Relaxed structures from a DFT study of Gd on Ge's site in GeSe (Pnma)

They can include metastable forms and reference structures, such as a clean host or a free molecule. Learned potentials proposed many of the starting structures, and made any amorphous part.

A periodic cell (GdGe23Se24, charge +1), relaxed in r2SCAN+rVV10 with forces of up to 0.15 eV/Å left:
48
Lattice="0 -3.7969 -9.0978 0 -11.3908 0 -10.9665 0 -4.5489" pbc="T T T"
Se -9.383 -12.262 -11.533
Se -9.247 -8.518 -11.425
Se -9.434 -4.768 -11.448
Ge -6.946 -12.289 -10.869
Ge -6.779 -8.492 -10.805
Ge -6.947 -4.666 -10.831
Ge -1.479 -12.273 -9.591
Ge -1.439 -4.849 -9.592
Ge -1.373 -8.579 -9.499
Se -7.296 -2.768 -9.165
Se -7.179 -10.405 -9.143
Se -7.111 -6.579 -9.126
Se -3.86 -12.402 -8.995
Se -3.871 -8.592 -9.006
Se -3.83 -4.8 -9.021
Ge -9.628 -10.408 -8.553
Ge -9.593 -6.57 -8.616
Ge -9.741 -2.823 -8.491
Ge -4.175 -10.491 -7.303
Ge -4.173 -6.713 -7.321
Ge -4.057 -2.923 -7.293
Se -9.286 -4.728 -6.886
Se -1.513 -2.861 -6.856
Se -9.258 -12.264 -6.803
Se -1.652 -10.45 -6.805
Se -9.325 -8.534 -6.818
Se -1.654 -6.7 -6.796
Ge -6.784 -4.665 -6.279
Ge -6.741 -12.274 -6.216
Ge -6.798 -8.529 -6.239
Ge -1.139 -12.321 -5.161
Ge -1.128 -4.8 -5.179
Ge -1.287 -8.57 -5.098
Se -7.218 -10.414 -4.598
Se -7.084 -6.578 -4.606
Se -7.127 -2.805 -4.561
Se -3.659 -12.405 -4.541
Se -3.762 -8.604 -4.505
Se -3.635 -4.786 -4.505
Gd -10.119 -10.423 -4.434
Ge -9.566 -6.553 -4.056
Ge -9.613 -2.878 -4.005
Ge -4.123 -10.531 -2.869
Ge -4.162 -6.679 -2.86
Ge -4.099 -2.903 -2.874
Se -1.626 -10.476 -2.143
Se -1.684 -6.646 -2.146
Se -1.639 -2.892 -2.13

A periodic cell (GdGe47Se48, charge +1), relaxed in r2SCAN+rVV10:
96
Lattice="-10.9665 0 9.0978 10.9665 0 9.0978 0 11.3908 9.0978" pbc="T T T"
Se -1.525 0.956 2.222
Ge -1.279 2.898 3.949
Se 3.839 0.96 4.418
Ge 1.36 0.957 5.024
Ge 1.355 4.747 5.044
Ge -4.108 0.953 6.22
Se 1.613 2.841 6.742
Se -1.626 0.954 6.83
Se -1.624 4.739 6.841
Se 1.624 6.626 6.782
Ge 4.094 2.849 7.327
Ge -1.358 2.838 8.539
Ge -1.347 6.6 8.576
Se 3.86 0.957 9.04
Se 3.851 4.728 9.042
Se -7.181 0.958 9.118
Se -3.867 2.844 9.118
Se 7.093 2.868 9.135
Se -3.857 6.626 9.118
Gd -10.093 0.958 9.231
Ge 1.367 0.958 9.639
Ge 1.354 8.465 9.647
Ge 1.354 4.719 9.651
Ge -4.146 0.957 10.828
Ge 6.909 0.952 10.836
Ge -4.155 4.731 10.821
Ge 6.817 4.799 10.839
Ge -4.142 8.496 10.839
Se -9.429 2.91 11.266
Se 1.541 10.393 11.266
Se -1.638 0.951 11.401
Se 1.63 2.838 11.355
Se -1.643 4.726 11.393
Se 1.625 6.585 11.37
Se -1.627 8.51 11.363
Ge -6.936 2.867 11.81
Ge 4.035 10.445 11.812
Ge 4.122 2.856 11.946
Ge -6.845 6.687 11.95
Ge 4.121 6.622 11.951
Ge -1.278 10.404 13.045
Ge -1.363 2.838 13.101
Ge -1.345 6.623 13.073
Se 3.881 0.956 13.648
Se 7.166 2.849 13.621
Se -7.117 4.746 13.581
Se 3.85 8.565 13.582
Se -3.8 10.45 13.619
Se -3.867 2.852 13.674
Se 3.825 4.723 13.671
Se -3.846 6.639 13.672
Se 7.117 6.659 13.674
Se -7.139 8.58 13.671
Ge 1.358 8.56 14.148
Ge 1.396 0.957 14.227
Ge 1.319 4.777 14.24
Ge -4.189 0.952 15.346
Ge 6.852 4.732 15.346
Ge -4.113 8.566 15.343
Ge -4.152 4.751 15.37
Ge 6.815 8.546 15.371
Se 1.615 10.466 15.843
Se 1.624 6.682 15.886
Se -1.623 8.555 15.94
Se -1.626 0.954 15.979
Se 1.661 2.819 15.978
Se -1.621 4.763 15.973
Se 9.346 8.538 15.975
Ge 4.097 10.459 16.422
Ge -6.839 6.639 16.455
Ge 4.128 6.666 16.452
Ge 4.207 2.84 16.566
Ge -6.76 10.467 16.563
Ge -1.466 2.926 17.637
Ge 9.505 10.375 17.639
Ge -1.362 10.458 17.636
Ge -1.356 6.695 17.677
Se 3.857 8.577 18.139
Se 3.865 4.803 18.193
Se -3.864 6.673 18.218
Se -7.101 8.505 18.193
Se 7.096 10.429 18.232
Se -3.87 10.459 18.216
Ge 1.353 4.842 18.747
Ge 1.362 8.592 18.743
Ge -4.161 8.571 19.917
Se -1.634 4.789 20.464
Se 1.626 6.725 20.465
Se -1.647 8.571 20.488
Se 1.63 10.47 20.451
Ge 4.121 10.447 21.043
Ge -1.35 6.678 22.173
Ge -1.364 10.455 22.199
Se -3.868 10.447 22.773
Ge 1.321 8.533 23.336
Se 1.66 10.489 25.079

A periodic cell (GdGe23Se24, charge +1), relaxed in HSE06:
48
Lattice="0 -3.7969 -9.0978 0 -11.3908 0 -10.9665 0 -4.5489" pbc="T T T"
Se -9.392 -12.248 -11.515
Se -9.245 -8.516 -11.414
Se -9.446 -4.773 -11.427
Ge -6.958 -12.281 -10.861
Ge -6.785 -8.481 -10.794
Ge -6.965 -4.668 -10.817
Ge -1.48 -12.285 -9.605
Ge -1.432 -4.845 -9.612
Ge -1.365 -8.58 -9.504
Se -7.299 -2.762 -9.157
Se -7.179 -10.395 -9.135
Se -7.098 -6.575 -9.111
Se -3.849 -12.398 -9.005
Se -3.855 -8.598 -9.007
Se -3.811 -4.806 -9.025
Ge -9.577 -6.571 -8.604
Ge -9.616 -10.398 -8.538
Ge -9.722 -2.826 -8.479
Ge -4.166 -10.491 -7.312
Ge -4.166 -6.721 -7.327
Ge -4.043 -2.923 -7.315
Se -9.282 -4.728 -6.875
Se -1.514 -2.864 -6.86
Se -9.251 -12.261 -6.806
Se -1.66 -10.446 -6.815
Se -9.327 -8.524 -6.809
Se -1.657 -6.694 -6.808
Ge -6.8 -4.664 -6.258
Ge -6.75 -12.277 -6.215
Ge -6.809 -8.527 -6.227
Ge -1.171 -12.318 -5.177
Ge -1.153 -4.801 -5.188
Ge -1.295 -8.569 -5.115
Se -3.67 -12.418 -4.561
Se -7.207 -10.421 -4.593
Se -7.094 -6.582 -4.595
Se -7.149 -2.795 -4.553
Se -3.763 -8.603 -4.514
Se -3.638 -4.789 -4.52
Gd -10.074 -10.431 -4.422
Ge -9.569 -6.548 -4.044
Ge -9.621 -2.876 -3.996
Ge -4.119 -10.54 -2.888
Ge -4.155 -6.679 -2.877
Ge -4.093 -2.91 -2.881
Se -1.629 -10.473 -2.156
Se -1.693 -6.66 -2.144
Se -1.631 -2.897 -2.138

A periodic cell (GdGe23Se24, net moment 1 μB), relaxed in HSE06:
48
Lattice="0 -3.7969 -9.0978 0 -11.3908 0 -10.9665 0 -4.5489" pbc="T T T"
Se -9.411 -12.239 -11.541
Se -9.26 -8.5 -11.424
Se -9.445 -4.753 -11.411
Ge -6.974 -12.277 -10.874
Ge -6.778 -8.458 -10.827
Ge -6.967 -4.681 -10.809
Ge -1.479 -12.284 -9.594
Ge -1.439 -4.844 -9.627
Ge -1.36 -8.608 -9.465
Se -7.196 -10.384 -9.166
Se -7.298 -2.755 -9.153
Se -7.098 -6.575 -9.094
Se -3.861 -12.4 -9.031
Se -3.876 -8.612 -9.022
Se -3.814 -4.812 -9.024
Ge -9.601 -6.555 -8.605
Ge -9.64 -10.384 -8.546
Ge -9.727 -2.834 -8.484
Ge -4.188 -10.49 -7.306
Ge -4.19 -6.739 -7.328
Ge -4.032 -2.91 -7.326
Se -1.67 -10.459 -6.863
Se -9.273 -4.713 -6.859
Se -1.5 -2.889 -6.857
Se -9.268 -12.246 -6.806
Se -9.355 -8.512 -6.807
Se -1.657 -6.709 -6.817
Ge -6.781 -4.673 -6.266
Ge -6.771 -12.271 -6.206
Ge -6.816 -8.519 -6.233
Ge -1.154 -12.309 -5.2
Ge -1.116 -4.834 -5.173
Ge -1.268 -8.576 -5.133
Se -3.656 -12.427 -4.585
Se -7.245 -10.409 -4.59
Se -3.761 -8.603 -4.55
Se -7.104 -6.578 -4.589
Se -3.627 -4.794 -4.502
Se -7.132 -2.788 -4.54
Gd -10.109 -10.427 -4.428
Ge -9.606 -6.53 -4.066
Ge -9.625 -2.859 -3.998
Ge -4.109 -10.525 -2.917
Ge -4.185 -6.686 -2.862
Ge -4.085 -2.906 -2.879
Se -1.624 -10.492 -2.197
Se -1.707 -6.674 -2.137
Se -1.625 -2.924 -2.116

A periodic cell (GdGe23Se24, charge +1), relaxed in DD-RSH-CAM:
48
Lattice="0 -3.7969 -9.0978 0 -11.3908 0 -10.9665 0 -4.5489" pbc="T T T"
Se -9.386 -12.251 -11.508
Se -9.242 -8.517 -11.413
Se -9.442 -4.772 -11.419
Ge -6.945 -12.279 -10.858
Ge -6.77 -8.479 -10.796
Ge -6.951 -4.667 -10.816
Ge -1.482 -12.275 -9.601
Ge -1.434 -4.853 -9.607
Ge -1.357 -8.58 -9.502
Se -7.303 -2.763 -9.154
Se -7.178 -10.392 -9.132
Se -7.095 -6.574 -9.109
Se -3.859 -12.397 -9.006
Se -3.858 -8.6 -9.01
Se -3.82 -4.809 -9.028
Ge -9.586 -6.57 -8.608
Ge -9.626 -10.398 -8.541
Ge -9.736 -2.827 -8.478
Ge -4.179 -10.492 -7.309
Ge -4.181 -6.724 -7.326
Ge -4.055 -2.925 -7.312
Se -9.283 -4.729 -6.872
Se -1.515 -2.864 -6.862
Se -9.247 -12.261 -6.806
Se -1.66 -10.446 -6.82
Se -9.326 -8.522 -6.808
Se -1.659 -6.694 -6.813
Ge -6.789 -4.663 -6.26
Ge -6.735 -12.277 -6.218
Ge -6.796 -8.524 -6.229
Ge -1.155 -12.317 -5.178
Ge -1.138 -4.8 -5.189
Ge -1.284 -8.568 -5.116
Se -3.668 -12.419 -4.564
Se -7.198 -10.42 -4.593
Se -7.092 -6.581 -4.592
Se -7.148 -2.794 -4.551
Se -3.762 -8.604 -4.515
Se -3.637 -4.791 -4.526
Gd -10.077 -10.431 -4.423
Ge -9.576 -6.552 -4.044
Ge -9.63 -2.874 -3.994
Ge -4.13 -10.541 -2.885
Ge -4.17 -6.678 -2.878
Ge -4.104 -2.913 -2.884
Se -1.628 -10.472 -2.153
Se -1.699 -6.655 -2.149
Se -1.633 -2.9 -2.142

A periodic cell (GdGe23Se24, net moment 1 μB), relaxed in DD-RSH-CAM:
48
Lattice="0 -3.7969 -9.0978 0 -11.3908 0 -10.9665 0 -4.5489" pbc="T T T"
Se -9.409 -12.236 -11.533
Se -9.256 -8.498 -11.42
Se -9.443 -4.753 -11.409
Ge -6.961 -12.276 -10.87
Ge -6.762 -8.454 -10.829
Ge -6.953 -4.677 -10.808
Ge -1.484 -12.277 -9.589
Ge -1.439 -4.854 -9.617
Ge -1.358 -8.61 -9.465
Se -7.197 -10.38 -9.163
Se -7.092 -6.57 -9.089
Se -7.301 -2.754 -9.146
Se -3.875 -12.402 -9.033
Se -3.884 -8.614 -9.025
Se -3.824 -4.812 -9.026
Ge -9.606 -6.554 -8.605
Ge -9.651 -10.383 -8.549
Ge -9.743 -2.832 -8.48
Ge -4.203 -10.493 -7.301
Ge -4.207 -6.742 -7.327
Ge -4.049 -2.911 -7.316
Se -1.671 -10.462 -6.868
Se -9.275 -4.713 -6.855
Se -1.501 -2.889 -6.862
Se -9.264 -12.244 -6.804
Se -9.356 -8.509 -6.805
Se -1.657 -6.71 -6.828
Ge -6.771 -4.67 -6.27
Ge -6.753 -12.271 -6.21
Ge -6.803 -8.516 -6.235
Ge -1.136 -12.312 -5.202
Ge -1.096 -4.834 -5.181
Ge -1.257 -8.577 -5.14
Se -3.654 -12.428 -4.59
Se -7.236 -10.407 -4.589
Se -3.759 -8.607 -4.552
Se -7.097 -6.577 -4.584
Se -3.622 -4.797 -4.509
Se -7.127 -2.787 -4.537
Gd -10.113 -10.426 -4.431
Ge -9.608 -6.529 -4.064
Ge -9.632 -2.86 -3.999
Ge -4.118 -10.529 -2.914
Ge -4.198 -6.687 -2.866
Ge -4.097 -2.91 -2.884
Se -1.623 -10.494 -2.19
Se -1.712 -6.673 -2.143
Se -1.627 -2.928 -2.119
